Computed values

Gd2Zn17 (space group P63/mmc) / DFT (r2SCAN) / volume 15.6 Å³/atom [measured: Gd2Zn17 (R-3m): volume 16.19 Å³/atom (diffraction)]